Task: estimate the r2SCANh result for Al₇GaLa₇PbO₂₄ (space group R3).
Answer: calculated band gap with SOC 1.48 eV

Task: estimate the hybrid DFT (HSE06) result for MgLi₄N₂ (space group P6₃mc).
Answer: calculated Eg (direct) 3.56 eV

Q: What does r2SCAN+rVV10 give for a (0001) slab of AuCs₂ (space group P3̄m1)?
A: The surface energy γ is 0.1 J/m².

Task: estimate the DFT (r2SCAN) result for Sc₄SeS₄ (space group I4/m).
Answer: calculated electronic band gap 0.0 eV

Task: estimate the r2SCAN+rVV10 result for Mo₃Nb₂O₁₄ (space group Imm2).
Answer: atomic volume 13 Å3/atom

Task: estimate the DFT (r2SCAN) result for ZnBeCu₇Pt₁₆Lu₇ (space group Imm2).
Answer: B0 173 GPa

Task: estimate the r2SCAN+rVV10 result for In₂SbAs (space group Pna2₁).
Answer: atomic volume 32 Å3/atom

Q: What does DFT (r2SCAN) give for TaBa₂F₉ (space group P6̄2m)?
A: The magnetic moment per atom is 0.0 μ_B/atom.

Task: estimate the DFT (r2SCAN) result for MgSi₁₀B₂O₂₄ (space group Cm).
Answer: B0 24 GPa

Task: estimate the DFT (r2SCAN) result for interstitial H in Y6Ni2Sn (space group Immm).
Answer: Eb of one added H atom 0.77 eV, ΔV_rel(H_i) -1.4 Å³ and H-induced change in net cell magnetic moment (one atom added) -0.45 Bohr magnetons

Task: estimate the r2SCAN+U result for AlFeZn₄O₇ (space group P2/m).
Answer: magnetic moment per atom 0.0 μ_B/atom

Task: estimate the DFT (r2SCAN) result for the (101) surface of MnTi2O4 (space group Pnnm).
Answer: surface energy γ 1.4 J/m²

Q: What does DFT (r2SCAN) give for the (001) surface of MgTa4C5 (space group I4/m)?
A: The surface energy γ is 1.6 J/m².

Task: estimate the DFT (r2SCAN) result for the (100) surface of Ti4C3N (space group Pm-3m) (slab: large).
Answer: E_ads(F) from r2SCAN -0.93 eV

Q: What does r2SCAN+rVV10 give for CsNdSe2 (space group R-3m) (remark: 4f moments left out)?
A: The magnetic moment per atom is 0.0 μ_B/atom.

Q: What does DFT (r2SCAN) give for BiSc₃B₄O₁₂ (space group R3̄)?
A: The volumetric mass density is 4.49 g/cm3, the E_compound − E_competing phases is 4 meV/atom and the cohesive energy of the solid is 6.61 eV/atom.

Task: estimate the r2SCAN+rVV10 result for a (0001) slab of Al₂MgSe₄ (space group R3̄m).
Answer: surface energy γ 0.1 J/m²

Q: What does an estimate of Ce³⁺'s light (PBEsol ΔSCF and a learned potential's force constants, scaled to measurement) give for Ba3CaBe4(CN2)2N4 (space group P4/nbm) (site: Ba2)?
A: The predicted energy of the 5d–4f luminescence of Ce³⁺ is 2.39 eV.

Task: estimate the hybrid DFT (HSE06) result for BiCrO₃ (bismuth chromite) (space group R3c).
Answer: calculated Eg (direct) 3.74 eV

Q: What does DFT (r2SCAN) give for BaCaIr4 (space group P-3m1)?
A: The enthalpy of formation is -0.3 eV/atom.

Q: What does DFT (r2SCAN) give for MgV2Mo6S16 (space group Pnnm)?
A: The atomic volume is 19 Å3/atom.

Q: What does r2SCAN+rVV10 give for AgMgPS4 (space group I-4)?
A: The rigidity modulus is 19 GPa and the Young's modulus is 50 GPa.

Q: What does r2SCAN+rVV10 give for the (001) surface of TiMo2O7F2 (space group C2/c) (remark: from the mean of two faces 0.7 eV apart; the crystal distorts in a learned potential)?
A: The IE (semilocal DFT) is 9.06 eV and the semilocal EA is 6.94 eV.

Task: estimate the DFT (r2SCAN) result for a (010) slab of olivine-type ScLiSiO₄.
Answer: E_vac − E_VBM 6.8 eV

Q: What does DFT (r2SCAN) give for Ta₂S₃ (space group P6̄2m)?
A: The magnetic moment per atom is 0.0 μ_B/atom.

Task: estimate the HSE06+D3 result for Al₂SiTe (space group I4̄2d).
Answer: magnetic moment per atom 0.0 μ_B/atom

Task: estimate the hybrid DFT (HSE06) result for WNbCuO₆ (space group P4̄2₁m).
Answer: calculated electronic band gap 1.7 eV

Q: What does an optimally tuned hybrid (PBE-based) give for Mg4N2S (space group Fd-3m)?
A: The calculated lowest direct band gap minus fundamental band gap from the optimally tuned hybrid is 0.00 eV, the optimally tuned short-range exact-exchange fraction is 25.3 % and the quadratic spread of the Wannier function used to tune the functional is 1.58 Å².

Task: estimate the DFT (r2SCAN) result for the (10-12) surface of Sr2Th3Ge3C (space group P63/mcm).
Answer: surface energy γ 0.9 J/m²

Task: estimate the DFT (r2SCAN) result for NbP (niobium phosphide) (space group I4₁md).
Answer: magnetic moment per atom 0.0 μ_B/atom

Task: estimate the DFT (r2SCAN) result for RuPSe (space group P21/c).
Answer: calculated electronic band gap 1.4 eV

Q: What does DFT (r2SCAN) give for Pt₄Fe₅ (space group I4/mmm)?
A: The volumetric mass density is 14.18 g/cm3, the E_compound − E_competing phases is 61 meV/atom, the cohesive energy of the solid is 5.37 eV/atom and the Fermi-level density of states is 0.59 per eV per atom.